Simulation summary

We ran AM05 on hexagonal cadmium sulfide and found that its elastic stiffness constant C<sub>33</sub> is 85.71 GPa, its elastic stiffness constant C<sub>44</sub> is 14.48 GPa, its Poisson's ratio (Hill) is 0.365, its polycrystalline P-wave velocity is 4.079 km/s, its v<sub>t</sub> (polycrystal) is 1.882 km/s and its Debye temperature from elastic constants is 215.0 K. In the lab, it shows a C33 of 94.1 GPa (hexagonal, single crystal, 298 K), a C44 of 15.04 GPa (wurtzite), a Poisson's ratio of 0.38 (hexagonal, 293 K, polycrystal average from single-crystal data), a longitudinal speed of sound of 4.5 km/s (single crystal, 300 K, piezoelectrically active mode), a transverse speed of sound of 1.8 km/s (300 K) and a Debye temperature of 210 K (300 K).

We ran RPBE on Br<sub>6</sub>CaPd (R-3) and found that its elastic stiffness constant C<sub>33</sub> is 38.39 GPa, its elastic stiffness constant C<sub>44</sub> is 10.51 GPa, its Poisson's ratio (Hill) is 0.329, its polycrystalline P-wave velocity is 2.738 km/s, its v<sub>t</sub> (polycrystal) is 1.384 km/s and its Debye temperature from elastic constants is 147.0 K.

When ordered AlTe<sub>0.5</sub>Se<sub>0.5</sub> (R3m) is calculated with PBE+D3(BJ), the elastic stiffness constant C<sub>33</sub> is 34.01 GPa, the elastic stiffness constant C<sub>44</sub> is 9.86 GPa and the direction-averaged hole mass m<sub>h</sub> (harmonic mean) is 0.339 m0.

When ordered CdSe<sub>0.5</sub>Te<sub>0.5</sub> (R3m) is calculated with PBEsol+D3(BJ), the elastic stiffness constant C<sub>33</sub> is 78.27 GPa and the elastic stiffness constant C<sub>44</sub> is 8.90 GPa.

When AgAsSn (P4<sub>2</sub>/mmc) is calculated with DFT-PBEsol, the elastic stiffness constant C<sub>33</sub> is 48.31 GPa and the elastic stiffness constant C<sub>44</sub> is 1.96 GPa.

When IrO<sub>6</sub>Sr<sub>2</sub>Ti (P4/mmm) is calculated with DFT (LDA), the elastic stiffness constant C<sub>33</sub> is 390.6 GPa, the elastic stiffness constant C<sub>44</sub> is 88.21 GPa, the Poisson's ratio (Hill) is 0.291, the polycrystalline P-wave velocity is 6.960 km/s, the v<sub>t</sub> (polycrystal) is 3.781 km/s and the Debye temperature from elastic constants is 553.9 K.

When ScGaO3 (R32) is calculated with DFT-PBE, the elastic stiffness constant C<sub>33</sub> is 274.1 GPa, the elastic stiffness constant C<sub>44</sub> is 68.92 GPa, the Poisson's ratio (Hill) is 0.315, the polycrystalline P-wave velocity is 7.651 km/s, the v<sub>t</sub> (polycrystal) is 3.973 km/s and the Debye temperature from elastic constants is 595.3 K.

We ran DFT-PBEsol on ordered Al<sub>0.5</sub>In<sub>0.5</sub>N (R-3m) (using the ScInN<sub>2</sub> cell parameters) and found that its elastic stiffness constant C<sub>33</sub> is 319.3 GPa, its elastic stiffness constant C<sub>44</sub> is 76.11 GPa, its Poisson's ratio (Hill) is 0.332, its polycrystalline P-wave velocity is 5.352 km/s, its v<sub>t</sub> (polycrystal) is 2.687 km/s and its Debye temperature from elastic constants is 393.1 K.

We ran DFT-PBE on ordered Sc<sub>0.5</sub>Al<sub>0.5</sub>N (R-3m) and found that its elastic stiffness constant C<sub>33</sub> is 505.9 GPa and its elastic stiffness constant C<sub>44</sub> is 144.3 GPa.

We ran DFT-PBEsol on GeHgSTe (P4/mmm) and found that its elastic stiffness constant C<sub>33</sub> is 111.2 GPa and its elastic stiffness constant C<sub>44</sub> is 13.25 GPa.

We ran PBE+D3(BJ) on phosphorus pentafluoride (I4/m) and found that its elastic stiffness constant C<sub>33</sub> is 171.4 GPa, its elastic stiffness constant C<sub>44</sub> is 7.21 GPa and its Poisson's ratio (Hill) is 0.259.

When Mo<sub>2</sub>N<sub>3</sub>Zr (P6<sub>3</sub>22) is calculated with DFT (LDA), the elastic stiffness constant C<sub>33</sub> is 796.4 GPa and the elastic stiffness constant C<sub>44</sub> is 231.8 GPa.

When Ti3C2Si (P63/mmc) is calculated with DFT-PBEsol, the elastic stiffness constant C<sub>33</sub> is 370.1 GPa, the elastic stiffness constant C<sub>44</sub> is 167.3 GPa, the Poisson's ratio (Hill) is 0.195, the polycrystalline P-wave velocity is 9.284 km/s, the v<sub>t</sub> (polycrystal) is 5.715 km/s and the Debye temperature from elastic constants is 826.0 K. In experiments on it, the Poisson's ratio is 0.2 (298 K), the longitudinal speed of sound is 9.14 km/s (polycrystal), the transverse speed of sound is 5.67 km/s (polycrystal, resonant ultrasound spectroscopy) and the Debye temperature is 813 K (312 MAX phase, from elastic constants).

When HfS<sub>2</sub>Se<sub>2</sub>Sn (P3m1) is calculated with PBE+D3(BJ), the elastic stiffness constant C<sub>33</sub> is 36.45 GPa, the elastic stiffness constant C<sub>44</sub> is 8.81 GPa and the Poisson's ratio (Hill) is 0.242.

When Rh3Pb2Te2 (R-3m) is calculated with DFT-r2SCAN, the elastic stiffness constant C<sub>33</sub> is 108.2 GPa, the elastic stiffness constant C<sub>44</sub> is 42.66 GPa, the Poisson's ratio (Hill) is 0.284, the polycrystalline P-wave velocity is 3.552 km/s, the v<sub>t</sub> (polycrystal) is 1.951 km/s and the Debye temperature from elastic constants is 230.8 K.

When ordered Sn<sub>1.5</sub>Ge<sub>1.5</sub>P<sub>4</sub> (R3) is calculated with DFT-PBE, the elastic stiffness constant C<sub>33</sub> is 105.5 GPa and the elastic stiffness constant C<sub>44</sub> is 17.71 GPa.

When Ge<sub>2</sub>SnTe<sub>3</sub> (P3m1) is calculated with DFT (LDA), the elastic stiffness constant C<sub>33</sub> is 51.43 GPa, the elastic stiffness constant C<sub>44</sub> is 39.90 GPa, the Poisson's ratio (Hill) is 0.207, the polycrystalline P-wave velocity is 3.588 km/s, the v<sub>t</sub> (polycrystal) is 2.180 km/s and the Debye temperature from elastic constants is 237.1 K.

When CNb<sub>2</sub>Pb (P6<sub>3</sub>/mmc) is calculated with DFT-PBEsol, the elastic stiffness constant C<sub>33</sub> is 238.8 GPa, the elastic stiffness constant C<sub>44</sub> is 85.12 GPa, the Poisson's ratio (Hill) is 0.287, the polycrystalline P-wave velocity is 5.075 km/s, the v<sub>t</sub> (polycrystal) is 2.772 km/s and the Debye temperature from elastic constants is 364.2 K.

When 2H-silicon carbide is calculated with DFT-PBEsol, the elastic stiffness constant C<sub>33</sub> is 542.7 GPa, the elastic stiffness constant C<sub>44</sub> is 148.6 GPa, the Poisson's ratio (Hill) is 0.178, the empirically estimated Vickers hardness is 27.61 GPa, the polycrystalline P-wave velocity is 12.08 km/s and the v<sub>t</sub> (polycrystal) is 7.561 km/s. When SiC (phase not stated) is measured, the Poisson's ratio is 0.16 (engineering ceramic), the Knoop hardness is 2500 kgf/mm² (CVD), the longitudinal speed of sound is 11.82 km/s (ceramic, 293 K, sintered) and the transverse speed of sound is 7700 m/s, or 7.7 km/s (ceramic, hot-pressed).

We ran optB88-vdW on HfSe<sub>4</sub>W (P-6m2) and found that its elastic stiffness constant C<sub>33</sub> is 44.92 GPa, its elastic stiffness constant C<sub>44</sub> is 7.84 GPa and its Poisson's ratio (Hill) is 0.284.

When CdCo6Ge6 (P6/mmm) is calculated with DFT-PBE, the elastic stiffness constant C<sub>33</sub> is 369.6 GPa, the elastic stiffness constant C<sub>44</sub> is 35.86 GPa, the Poisson's ratio (Hill) is 0.317, the polycrystalline P-wave velocity is 5.327 km/s, the v<sub>t</sub> (polycrystal) is 2.758 km/s and the Debye temperature from elastic constants is 386.6 K.

When beta-tin nitride (P6<sub>3</sub>/m) is calculated with DFT-r2SCAN, the elastic stiffness constant C<sub>33</sub> is 274.4 GPa, the elastic stiffness constant C<sub>44</sub> is 35.83 GPa, the Poisson's ratio (Hill) is 0.362, the empirically estimated Vickers hardness is 5.796 GPa, the polycrystalline P-wave velocity is 5.490 km/s and the v<sub>t</sub> (polycrystal) is 2.556 km/s. As measured, Sn3N4 (γ, spinel, Fd-3m) has a Vickers hardness of 11 GPa.

When ilmenite-type magnesium metagermanate (using the MgCoO<sub>3</sub> cell parameters) is calculated with DFT-PBE, the elastic stiffness constant C<sub>33</sub> is 318.8 GPa, the elastic stiffness constant C<sub>44</sub> is 93.22 GPa, the Poisson's ratio (Hill) is 0.278, the polycrystalline P-wave velocity is 8.258 km/s, the v<sub>t</sub> (polycrystal) is 4.577 km/s and the Debye temperature from elastic constants is 713.5 K. In experiments on unstrained MgGeO3 (ilmenite structure, R-3), the longitudinal speed of sound is 7.97 km/s (polycrystal) and the transverse speed of sound is 4.21 km/s (polycrystal).

When MgNaP (P4/nmm) is calculated with PBEsol+D3(BJ)-ATM, the elastic stiffness constant C<sub>33</sub> is 83.15 GPa, the elastic stiffness constant C<sub>44</sub> is 19.01 GPa, the Poisson's ratio (Hill) is 0.249, the polycrystalline P-wave velocity is 6.037 km/s, the v<sub>t</sub> (polycrystal) is 3.491 km/s and the Debye temperature from elastic constants is 423.9 K.